CaCl2 (Fm-3m) / PBE0 / V/N 25.2 Å3/atom [experiment: CaCl2 (Pnnm): volume = 28.09 Å³/atom (diffraction)]
orthorhombic LaScO3 (Pnma) / r²SCAN / r2SCAN Boltzmann-transport lattice thermal conductivity κ$_l$ along the best-conducting direction at 300 K 5.54 W/m-K
ZnTe (Cmcm) / r2SCAN+rVV10, from the Fermi surface / average plasma frequency 3.86 eV
Ti$_6$Ga$_2$O (Fm-3m) / r²SCAN / phononic thermal conductivity κ$_{ph}$ parallel to the crystallographic a axis at 300 K from the BTE at the r2SCAN level 12.89 W/m-K / BTE-calculated b-direction phonon thermal conductivity κ$_{ph}$ at 300 K in r2SCAN 12.89 W/m-K / lattice contribution to the c-axis thermal conductivity at 300 K from Boltzmann transport theory at the r2SCAN level 12.89 W/m-K / Λ at κ$_{cum}$/κ$_L$ = 0.5 (r2SCAN phonon BTE, 300 K) 24.4 nm / isotropic average of the lattice thermal conductivity tensor at 300 K without isotopic disorder (phonon Boltzmann equation, r2SCAN meta-GGA) 13.35 W/m-K / 4ph scattering rate Γ$_{4ph}$ normalised by the total rate for heat-carrying modes at 300 K (BTE with r2SCAN force constants) 4.7 %
ZnGeN2 (P-4m2), temperature: 300 / r²SCAN / r2SCAN Boltzmann-transport lattice thermal conductivity κ$_l$ along the best-conducting direction at 300 K 78.18 W/m-K / isotropic average of the lattice thermal conductivity tensor at 300 K without isotopic disorder (phonon Boltzmann equation, r2SCAN meta-GGA) 86.47 W/m-K / 4ph scattering rate Γ$_{4ph}$ normalised by the total rate for heat-carrying modes at 300 K (BTE with r2SCAN force constants) 3.5 % / Λ at κ$_{cum}$/κ$_L$ = 0.5 (r2SCAN phonon BTE, 300 K) 236.2 nm / phononic thermal conductivity κ$_{ph}$ parallel to the crystallographic a axis at 300 K from the BTE at the r2SCAN level 78.18 W/m-K / BTE-calculated b-direction phonon thermal conductivity κ$_{ph}$ at 300 K in r2SCAN 78.18 W/m-K
AgCuO$_2$ (P2/m) / r2SCAN+U / ΔH$_f$ -0.50 eV/atom
PbTa$_2$O$_6$ (C2/c), temperature: 300, mass of: Pb, mass: 118.7 / Boltzmann equation in r2SCAN, with Pb's mass set to 118.7 / share of κ$_{lat}$ due to interband phonon tunnelling at 300 K (r2SCAN, Boltzmann equation, mass substitution on one element) 8.58 % / 4-phonon to total scattering rate ratio τ$_{4ph}$⁻¹/τ$_{tot}$⁻¹ for heat-carrying modes with one element's mass rescaled (phonon BTE, r2SCAN, 300 K) 7.2 % / phonon mean free path at 50% cumulative lattice thermal conductivity at 300 K (BTE, r2SCAN, one element's mass changed) 31.1 nm / κ$_L$ along a at 300 K (BTE, r2SCAN, one element's mass modified) 3.73 W/m-K / κ$_l$,b (300 K, BTE, r2SCAN, mass substitution on one element) 4.53 W/m-K / phonon thermal conductivity in the c direction at 300 K from the BTE with r2SCAN force constants and one element assigned a different mass 5.58 W/m-K
K$_3$Cu$_3$SeS$_2$ (Cmcm) / HSE06 / calculated smallest direct gap 1.63 eV / calculated E$_g$ (with SOC) 1.62 eV
Tl$_2$Mg$_3$Te$_4$ (Ibam) / r2SCAN+rVV10 / magnetic moment 0.00 μB per atom
NiGe$_2$O$_6$ (P4$_2$/mnm) / r²SCAN / mass density 6.05 g/cm3 / energy above the convex hull of competing phases 50 meV per atom / cohesion energy 4.70 eV/atom
Ca3YO4 (R-3m) / r2SCAN, from the optical spectrum / plasma frequency of the conduction electrons 2.33 eV
ordered Co$_2$Sn$_3$Te$_{1.5}$S$_{1.5}$ (R-3) / r²SCAN / rigidity modulus 54 GPa / Young's modulus of elasticity 132 GPa
Ca2CoTeO6 (P21/c) / r2SCAN+U / highest magnetic moment on any atom 2.62 μB / saturation magnetization 0.00 T / energetic preference for ferromagnetism over the lowest-lying alternative ordering -7 meV per magnetic atom [experiment: ordered moment = 2.37 μB (for Co, at 2.2 K, by neutron diffraction, on a powder)]
Al$_2$H$_3$F$_3$ (P1) / r²SCAN / r2SCAN high-frequency relative permittivity 2.52
Al$_2$SnO$_5$ (P2/m) / r²SCAN / ΔH$_f$ -2.58 eV/atom
Ag3TaS4 (I-42m) / HSE06 / calculated smallest direct gap 2.36 eV
Sn3WO6 (P-1), (010) surface / r²SCAN / ionisation energy 5.57 eV
Ti$_2$NbB$_6$ (P6/mmm) / r²SCAN / incompressibility 274 GPa
CoBO3 (R-3c) / r2SCAN+U+rVV10 / rigidity modulus 164 GPa / Young's modulus of elasticity 404 GPa
CsIn$_2$SbAs(01-18) slab (R-3m) / r2SCAN+rVV10 / E$_{surf}$ 0.33 J/m^2
CaMgSi (Pnma) / r²SCAN / V/N 22.7 Å3/atom [experiment: volume = 22.68 Å³/atom (100 K, diffraction)]
Li2PbSiTe4 (I-42m), (211) surface / r2SCAN+rVV10 / E$_{surf}$ 0.39 J/m^2
CeCmO$_4$ (I4$_1$/amd) / r²SCAN / rigidity modulus 68 GPa / Young's modulus of elasticity 182 GPa
LuV(BO$_3$)$_2$ (R-3) / HSE06 / calculated smallest direct gap 3.52 eV / calculated E$_g$ (with SOC) 3.38 eV